Computed values

Task: estimate the GGA-PBEsol result for GaPt3 (#140).
Answer: lattice constant a 5.473 Å, lattice constant c 7.876 Å, density 18.45 g/cm³ and mean distance to the nearest neighbour 2.607 Å
In the lab, GaPt3 (I4/mcm) shows a = 5.492, c = 7.81 Å (γ1', SiU3 type).

Q: What does GGA-PBEsol give for oldhamite (calcium sulfide)?
A: The lattice constant a is 5.639 Å, the density is 2.672 g/cm³, the mean distance to the nearest neighbour is 2.819 Å and the mean distance from Ca to its 6 nearest neighbours is 2.819 Å.
In experiments on CaS (Fm-3m), a = 5.69 Å (powder, X-ray diffraction) and the density is 2.61 g/cm³.

Task: estimate the GGA-PBEsol result for HgCd3S4 (#115).
Answer: lattice constant a 4.139 Å, lattice constant c 11.67 Å, density 5.535 g/cm³ and mean distance to the nearest neighbour 2.529 Å

Q: What does GGA-PBEsol give for fluorite-type lutetium dihydride?
A: The lattice constant a is 4.958 Å, the density is 9.646 g/cm³, the mean distance to the nearest neighbour is 2.147 Å, the shortest distance from Lu to its first shell of neighbours is 2.147 Å and the longest distance from Lu to its first shell of neighbours is 2.147 Å.
In the lab, it shows a = 5.034 Å (fluorite, 298 K) and a density of 9.22 g/cm³ (fluorite).

Q: What does GGA-PBEsol give for Zn2CaP2 (#164)?
A: The lattice constant a is 3.986 Å, the lattice constant c is 6.733 Å, the density is 4.171 g/cm³ and the mean distance to the nearest neighbour is 2.506 Å.
In experiments on it, a = 4.038, c = 6.836 Å (diffraction).

Q: What does GGA-PBEsol give for Zn2BeS2Se (#156) (+3% (0001) biaxial strain)?
A: The lattice constant a is 3.848 Å, the lattice constant c is 9.056 Å, the density is 4.043 g/cm³, the mean distance to the nearest neighbour is 2.251 Å, the shortest distance from Zn to its first shell of neighbours is 2.312 Å and the longest distance from Zn to its first shell of neighbours is 2.428 Å.

Q: What does GGA-PBEsol give for SrPd2P2 (Fmmm)?
A: The lattice constant a is 5.947 Å, the lattice constant b is 5.951 Å, the lattice constant c is 9.702 Å, the density is 7.011 g/cm³, the mean distance to the nearest neighbour is 2.523 Å and the mean distance from Sr to its 16 nearest neighbours is 3.195 Å.

Task: estimate the GGA-PBEsol result for rocksalt lanthanum phosphide (#225).
Answer: lattice constant a 5.976 Å, density 5.288 g/cm³, mean distance to the nearest neighbour 2.988 Å and mean distance from P to its 6 nearest neighbours 2.988 Å
In the lab, it shows a = 6.035 Å (B1) and a density of 5.18 g/cm³ (cubic, theoretical density).

Task: estimate the GGA-PBEsol result for 2H-zinc sulphide (at a pressure of 10 GPa).
Answer: lattice constant a 3.652 Å, lattice constant c 6.022 Å, density 4.652 g/cm³, mean distance to the nearest neighbour 2.244 Å, shortest distance from S to its first shell of neighbours 2.244 Å and longest distance from S to its first shell of neighbours 2.244 Å
In the lab, ZnS (wurtzite 2H, P63mc) at ambient pressure shows a density of 4.09 g/cm³ (X-ray density). In the lab, ZnS (wurtzite, P63mc) at ambient pressure shows a = 3.82, c = 6.25 Å.

Q: What does GGA-PBEsol give for Cu2AgNi (#139)?
A: The lattice constant a is 3.725 Å, the lattice constant c is 7.142 Å, the density is 9.840 g/cm³ and the mean distance to the nearest neighbour is 2.580 Å.

Q: What does GGA-PBEsol give for stishovite (silica)?
A: The lattice constant a is 4.210 Å, the lattice constant c is 2.693 Å, the density is 4.181 g/cm³, the mean distance to the nearest neighbour is 1.774 Å and the shortest distance from Si to another atom is 1.774 Å.
Measurements on it find a = 4.177, c = 2.665 Å (rutile, 300 K) and a density of 4.289 g/cm³ (stishovite).

Q: What does r²SCAN give for fluorite-type mercuric fluoride (at a pressure of 3 GPa)?
A: The lattice constant a is 5.514 Å, the density is 9.454 g/cm³, the mean distance to the nearest neighbour is 2.387 Å, the shortest distance from Hg to its first shell of neighbours is 2.387 Å, the longest distance from Hg to its first shell of neighbours is 2.387 Å and the change in volume is -2.627 %.
As measured, HgF2 (fluorite type (C1), Fm-3m) at ambient pressure has a = 5.55 Å.

Q: What does GGA-PBEsol give for thiogallate-type cadmium aluminum selenide?
A: The lattice constant a is 5.743 Å, the lattice constant c is 10.74 Å, the density is 4.522 g/cm³ and the mean distance to the nearest neighbour is 2.440 Å.
Measurements on it find a = 5.75 Å (tetragonal, chalcopyrite type) and a density of 4.54 g/cm³ (tetragonal, chalcopyrite type, calculated from X-ray cell).

Task: estimate the GGA-PBEsol result for L12 Rh3Hf.
Answer: lattice constant a 3.894 Å, density 13.70 g/cm³, mean distance to the nearest neighbour 2.754 Å, shortest distance from Rh to its first shell of neighbours 2.754 Å and longest distance from Rh to its first shell of neighbours 2.754 Å
In the lab, Rh3Hf (Pm-3m) shows a = 3.911 Å (Cu3Au type).

Q: What does GGA-PBEsol give for LiScS2 (R-3m) (at 8 GPa)?
A: The lattice constant a is 3.546 Å, the lattice constant c is 17.19 Å, the density is 3.088 g/cm³, the mean distance to the nearest neighbour is 2.494 Å, the shortest distance from Li to its first shell of neighbours is 2.490 Å and the longest distance from Li to its first shell of neighbours is 2.490 Å.
In the lab, LiScS2 (R-3m) at ambient pressure shows a = 3.687 Å (powder diffraction).

Q: What does r²SCAN give for NaNCO (#160) (+2.4% (0001) biaxial strain)?
A: The lattice constant a is 3.646 Å, the lattice constant c is 14.90 Å, the density is 1.888 g/cm³, the mean distance to the nearest neighbour is 1.511 Å, the shortest distance from N to its first shell of neighbours is 1.187 Å and the longest distance from N to its first shell of neighbours is 1.187 Å.
Experiment gives unstrained NaNCO (F5_1 type, R3m) a density of 1.937 g/cm³. Experiment gives unstrained NaNCO (R3m) a = 3.576, c = 15.1 Å.

Q: What does GGA-PBEsol give for Au2Pb (Fd-3m)?
A: The lattice constant a is 7.954 Å, the density is 15.87 g/cm³ and the mean distance to the nearest neighbour is 2.974 Å.
As measured, it has a = 7.96 Å (295 K, powder X-ray diffraction).

Task: estimate the GGA-PBEsol result for Rb (rubidium) (#229) (+1.6% (111) biaxial strain).
Answer: lattice constant a 5.613 Å, density 1.606 g/cm³, mean distance to the nearest neighbour 4.775 Å, shortest distance from Rb to its first shell of neighbours 4.775 Å, longest distance from Rb to its first shell of neighbours 4.889 Å and strain normal to the (111) plane -1.064 %
In the lab, unstrained Rb (bcc, Im-3m) shows a = 5.7 Å. In the lab, unstrained Rb (body-centered cubic, Im-3m) shows a density of 1.532 g/cm³.

Q: What does r²SCAN give for GeSi3 (#42) (uniaxial [100] strain of +2%)?
A: The lattice constant a is 3.956 Å, the lattice constant b is 9.406 Å, the lattice constant c is 9.506 Å, the density is 2.946 g/cm³, the mean distance to the nearest neighbour is 2.377 Å and the shortest distance from Ge to its first shell of neighbours is 2.400 Å.

Task: estimate the GGA-PBEsol result for rutile germania.
Answer: lattice constant a 4.421 Å, lattice constant c 2.883 Å, density 6.165 g/cm³, mean distance to the nearest neighbour 1.883 Å, shortest distance from O to its first shell of neighbours 1.883 Å and longest distance from O to its first shell of neighbours 1.915 Å
Experiment gives it a = 4.394, c = 2.852 Å (rutile) and a density of 6.24 g/cm³ (tetragonal).

Task: estimate the GGA-PBEsol result for CdTe (cadmium telluride) (uniaxial [111] strain of -2%).
Answer: lattice constant a 6.476 Å, density 5.871 g/cm³, mean distance to the nearest neighbour 2.796 Å, shortest distance from Te to its first shell of neighbours 2.796 Å, longest distance from Te to its first shell of neighbours 2.808 Å and mean transverse strain 0.599 %
When unstrained CdTe (zinc blende, F-43m) is measured, a = 6.482 Å. When unstrained CdTe (zincblende, F-43m) is measured, the density is 5.87 g/cm³.

Task: estimate the GGA-PBEsol result for Ag (silver).
Answer: lattice constant a 4.053 Å, density 10.76 g/cm³, mean distance to the nearest neighbour 2.866 Å and mean distance from Ag to its 12 nearest neighbours 2.866 Å
In experiments on Ag (Fm-3m), a = 4.09 Å (fcc) and the density is 10.5 g/cm³ (bulk).

Task: estimate the GGA-PBEsol result for InP (indium phosphide).
Answer: lattice constant a 5.873 Å, density 4.780 g/cm³, mean distance to the nearest neighbour 2.543 Å and mean distance from In to its 4 nearest neighbours 2.543 Å
As measured, InP (F-43m) has a = 5.87 Å (300 K) and a density of 4.79 g/cm³ (theoretical density).

Q: What does GGA-PBEsol give for A15 GaMo3?
A: The lattice constant a is 4.912 Å, the density is 10.02 g/cm³ and the mean distance to the nearest neighbour is 2.528 Å.
As measured, it has a = 4.943 Å (β-W type).

Task: estimate the GGA-PBEsol result for IrO2 (iridium oxide) (#136) (+0.8% (001) biaxial strain).
Answer: lattice constant a 4.507 Å, lattice constant c 3.137 Å, density 11.68 g/cm³, mean distance to the nearest neighbour 1.962 Å, shortest distance from O to its first shell of neighbours 1.962 Å and longest distance from O to its first shell of neighbours 1.990 Å
Experimentally, unstrained IrO2 (rutile, P42/mnm) has a = 4.49, c = 3.14 Å. Experimentally, unstrained IrO2 (tetragonal, P42/mnm) has a density of 11.7 g/cm³ (298 K).

Task: estimate the GGA-PBEsol result for YPtSb (yttrium platinum antimonide) (#216) (at a pressure of 2 GPa).
Answer: lattice constant a 6.491 Å, density 9.853 g/cm³, mean distance to the nearest neighbour 2.811 Å, shortest distance from Y to its first shell of neighbours 2.811 Å, longest distance from Y to its first shell of neighbours 2.811 Å and change in volume -1.709 %
Measurements on YPtSb (MgAgAs type, F-43m) at ambient pressure find a = 6.538 Å.

Task: estimate the GGA-PBEsol result for AlAs (aluminum arsenide) (at a pressure of 8 GPa).
Answer: lattice constant a 5.503 Å, density 4.061 g/cm³, mean distance to the nearest neighbour 2.383 Å, shortest distance from Al to its first shell of neighbours 2.383 Å, longest distance from Al to its first shell of neighbours 2.383 Å and change in volume -8.746 %
In the lab, AlAs (zincblende (B3), F-43m) at ambient pressure shows a = 5.64 Å. In the lab, AlAs (zincblende, F-43m) at ambient pressure shows a density of 3.76 g/cm³.

Q: What does r²SCAN give for rock-salt CsF (Fm-3m) (at 6 GPa)?
A: The lattice constant a is 5.715 Å, the density is 5.406 g/cm³, the mean distance to the nearest neighbour is 2.857 Å, the shortest distance from F to its first shell of neighbours is 2.857 Å, the longest distance from F to its first shell of neighbours is 2.857 Å and the change in volume is -14.21 %.
In the lab, CsF (Fm-3m) at ambient pressure shows a density of 4.65 g/cm³. In the lab, CsF (rock-salt, Fm-3m) at ambient pressure shows a = 6.03 Å.

Task: estimate the rev-vdW-DF2 result for BN (Fmm2) (-1.5% biaxial strain in the (010) plane).
Answer: lattice constant a 2.476 Å, lattice constant b 6.566 Å, lattice constant c 4.281 Å, density 2.368 g/cm³, mean distance to the nearest neighbour 1.428 Å and shortest distance from B to its first shell of neighbours 1.428 Å
When unstrained BN (phase not stated) is measured, the density is 2.25 g/cm³ (ceramic, 0 to 5% porosity).

Q: What does GGA-PBEsol give for CaGaSiH (P3m1) (-3% biaxial strain in the (0001) plane)?
A: The lattice constant a is 3.932 Å, the lattice constant c is 4.716 Å, the density is 3.653 g/cm³, the shortest distance from Ca to its first shell of neighbours is 2.291 Å and the longest distance from Ca to its first shell of neighbours is 2.291 Å.
Experiment gives unstrained CaGaSiH (P3m1) a = 4.091, c = 4.763 Å (diffraction).

Q: What does GGA-PBEsol give for LiPt (P-6m2)?
A: The lattice constant a is 2.721 Å, the lattice constant c is 4.193 Å, the density is 12.47 g/cm³ and the mean distance to the nearest neighbour is 2.620 Å.
In experiments on it, a = 2.728, c = 4.226 Å (diffraction).

Q: What does GGA-PBEsol give for wurtzite cadmium selenide?
A: The lattice constant a is 4.308 Å, the lattice constant c is 7.031 Å, the density is 5.625 g/cm³, the mean distance to the nearest neighbour is 2.636 Å and the shortest distance from Cd to another atom is 2.636 Å.
Experiment gives it a = 4.3 Å (hexagonal, point group 6mm, single crystal) and a density of 5.66 g/cm³ (cadmoselite, wurtzite type, X-ray density).